First-principles data

Calculations on Sn2S3Se [P3m1, no. 156] (ε_biax = -1% in the (0001) plane) with PBE0@PBE yield a calculated E_g (direct) of 2.701 eV. With PBE+D3(BJ), we obtain for SnSi3O8 [P-4m2, no. 115] a calculated E_g (direct) of 3.630 eV. With GLLB-SC, we obtain for BaMg2Bi2 [P-3m1, no. 164] (at the lattice parameters of BaMg2Sb2) a calculated E_g (direct) of 1.579 eV. With HSE06, we obtain for Sn3SiS2Se6 [P-3m1] a calculated E_g (direct) of 1.435 eV. Calculations on dipotassium fluorophosphate [Pnma, no. 62] ([100] axis strained uniaxially by -1.2%) with HSE06@PBE yield a calculated E_g (direct) of 6.511 eV. Calculations on cesium strontium bromide [Pnma, no. 62] ([010] axis strained uniaxially by -2.25%) with HSE06 yield a calculated E_g (direct) of 5.939 eV. Calculations on CdSn2ZnO4 [Imm2, no. 44] (3 GPa) with r²SCAN+D3(BJ) yield a calculated E_g (direct) of 1.114 eV. Measurements on YTaO4 (C2/c) find a band gap of 5.0 eV (transmittance). With AM05, we obtain for YTaO4 [P-4m2] a calculated E_g (direct) of 2.723 eV. When GaAs (cubic, F-43m) is measured, the band gap is 1.35 eV. Calculations on wurtzite gallium monoarsenide [P63mc, no. 186] with GW (G0W0 from PBE) yield a calculated E_g (direct) of 1.269 eV. Experiment gives unstrained GeSe (Pnma) a smallest direct gap of 1.15 eV (single crystal, room-temperature absorption). With rev-vdW-DF2, we obtain for alpha-GeSe [Pnma] (-3% biaxial strain in the (100) plane) (remark: doubtful: the gap is so narrow that the bands may be crossed or inverted) a calculated E_g (direct) of 0.494 eV. With rev-vdW-DF2, we obtain for GaSBr [Pmmn, no. 59] a calculated E_g (direct) of 1.405 eV. Calculations on Cs2CdSeSO6 [R3m, no. 160] (3 GPa) with HSE06@PBE yield a calculated E_g (direct) of 5.175 eV.